GGA-PBEsol gives Rh (space group Fm-3m) a near-Fermi-level density of states (DOS, window half-width ≈ 0.2 eV) of 1.258 states/eV per atom, an average electron speed at the Fermi level of 6.247 10⁵ m/s, a Voigt–Reuss–Hill shear modulus of 176.0 GPa, an E_Hill of 441.0 GPa, an elastic modulus C11 of 473.1 GPa and an elastic modulus C12 of 209.4 GPa. Experimentally, it has a shear modulus of 147 GPa (fcc, 298 K, annealed), a Young's modulus of 380 GPa (fcc), a C11 of 413 GPa (fcc, 300 K) and a C12 of 194 GPa (single crystal).
rev-vdW-DF2 predicts that ScBa2Cu3O7 (space group Pmmm) (at 8 GPa) has a near-Fermi-level density of states (DOS, window half-width ≈ 0.4 eV) of 0.226 states/eV per atom.
r²SCAN predicts that HfTiVN3 (space group I4mm, #107) (ε_biax = +2.4% in the (001) plane) has a relative change in the (001) interplanar spacing of -1.195 %.
PET-OMat-S (machine-learned potential) gives Mn2PI (space group R-3m, #166) a formation energy from the elements of -0.2 eV atom⁻¹.
PBE+U predicts that GdCo12C6 (space group R-3m, #166) has a formation energy from the elements of 0.1 eV atom⁻¹.
CHGNet 0.3.0 (machine-learned potential) predicts that Hf3Al3C5 (space group P6_3/mmc, #194) (ε_biax = -1% in the (0001) plane) has a strain energy of 2.324 meV atom⁻¹ and a mean in-plane stress σ_∥ (positive = tensile) of -2.936 GPa.
MS2 gives titanium(III) nitride a cell volume per atom of 9 A^3/atom. As measured, TiN (Fm-3m) has a volume of 9.51 Å³/atom (diffraction).
LAK predicts that a nanosheet of germanium(II) selenide (+1.6% in-plane uniaxial strain perpendicular to the shortest lattice vector, other dimensions fixed) has a strain energy of 1.673 meV atom⁻¹ and a 2D uniaxial stress σ (positive in tension) of 0.569 N/m.
GGA-PBE predicts that a nanosheet of germanium(IV) selenide (in-plane ε_xx = ε_yy = +3.2%) (remark: doubtful: the gap is so narrow that the bands may be crossed or inverted) has a calculated energy gap of 0.1 eV.
PBE+U gives CaNiB3O7 (space group Cmme, #67) a formation energy from the elements of -2.6 eV atom⁻¹.
GW (G0W0@PBE) predicts that gallium mononitride has a calculated direct gap E_g,dir of 2.616 eV. Experiment gives GaN (P63mc) a band gap of 3.4 eV (2H).
GGA-PBEsol predicts that In3AlO6 (space group R3) (-2.4% biaxial strain in the (0001) plane) has a cell volume per atom of 11 A^3/atom.
DFT-LDA predicts that CoNi2Cu (space group P4mm, #99) (ε_biax = -3% in the (001) plane) has a near-Fermi-level density of states (DOS, window half-width ≈ 0.2 eV) of 1.170 states/eV per atom, an average electron speed at the Fermi level of 2.508 10⁵ m/s, a spin polarization near the Fermi level of -57.41 % and a maximum site-projected spin moment of 1.629 Bohr magnetons.
vdW-DF-cx predicts that AgCuBr2 (space group P-4m2, #115) has a cell volume per atom of 24 A^3/atom.
MACE-MPA-0 (machine-learned potential) predicts that ordered BaTe0.25Se0.75 (space group Pm-3m, #221) has a bulk elastic modulus of 35 GPa.
GGA-PBEsol predicts that R8 elemental silicon (space group R-3, #148) has a cell parameter a of 9.369 angstrom, a c of 5.605 angstrom, a volumetric mass density of 2.627 g/cm^3, a mean NN distance of 2.360 angstrom, a shortest center-to-vertex distance in the Si coordination polyhedron of 2.360 angstrom and a maximum distance from Si to its first-shell neighbors of 2.419 angstrom. Measurements on Si (α) find a density of 2.33 g/cm³ (298 K).
GGA-PBE gives Co15In4Ge (space group P4/mmm) a formation energy from the elements of 0.2 eV atom⁻¹.
r²SCAN gives lead(II) metasilicate (space group Pm-3m, #221) a cell volume per atom of 10 A^3/atom. Experiment gives PbSiO3 (P2/c) a volume of 14.93 Å³/atom (diffraction).
HSE predicts that SnCSi14 (space group P-42m, #111) has a calculated direct gap E_g,dir of 0.669 eV.
CHGNet 0.3.0 (machine-learned potential) predicts that a sheet of C (+2% uniaxial strain in its plane, at right angles to a shortest lattice vector) (remark: without LO-TO splitting) has a highest-frequency Γ mode without LO–TO splitting of 1176 cm⁻¹.
GGA-PBEsol gives Sr3HfTi2O9 (space group Cmmm, #65) a cell parameter a of 5.596 angstrom, a cell parameter along the b axis of 16.79 angstrom, a c of 3.984 angstrom, a volumetric mass density of 6.042 g/cm^3, a mean NN distance of 2.103 angstrom and a shortest center-to-vertex distance in the O coordination polyhedron of 1.926 angstrom.
MACE-MPA-0 (machine-learned potential) gives CdSnGe2O7 (space group C2, #5) (under uniaxial strain of +1% in the [100] direction) a cell volume per atom of 13 A^3/atom.
GGA-PBE predicts that W3Nb3Al2C4 (space group P3m1, #156) has a cell volume per atom of 13 A^3/atom.
MACE-MPA-0 (machine-learned potential) gives ordered Ga0.5Al0.5P (space group Cm, #8) (ε_biax = +2% in the (010) plane) a cell volume per atom of 21 A^3/atom.
GGA-PBE predicts that Zr3HfO8 (space group R-3m) has a calculated energy gap of 3.4 eV.
EAM (force field) predicts that Ni2Cu3Ag3 (space group P-6m2, #187) has a lowest optical phonon frequency at Γ (imaginary shown as negative) of -54.87 cm⁻¹.
LAK predicts that sarcopside-type Ni3P2O8 (space group P21/c) (+1% uniaxial strain along [010]) has a total magnetic moment per atom of 0.5 μB per atom.
GGA-PBE predicts that NbCrSi (space group P-62m, #189) (keeping the NbReSi lattice) has a mean NN distance of 2.540 angstrom and an avg. NN distance at the Cr site (4 neighbors) of 2.506 angstrom.
GGA-PBE gives SrPbTi2O6 (space group P4/mmm, #123) ((001) plane strained biaxially by +1.5%, remaining dimensions unchanged) a calculated energy gap of 1.9 eV. In the lab, Pb0.5Sr0.5TiO3 (alloy) shows an optical gap of 3.55 eV (film).
GW (G0W0@PBE) gives 1T-HfSe2 (space group P-3m1) a calculated direct gap E_g,dir of 2.211 eV. Experimentally, it has a smallest direct gap of 2.02 eV (1T, reflectivity).
r²SCAN predicts that ordered Sn0.2Si0.1Ge0.7C (space group C2, #5) has an electron effective mass m* of 0.34 m_e.
SevenNet-0 (machine-learned potential) gives IrIn6Si2O8 (space group Fm-3m, #225) (remark: without LO-TO splitting) a highest-frequency Γ mode without LO–TO splitting of 700 cm⁻¹.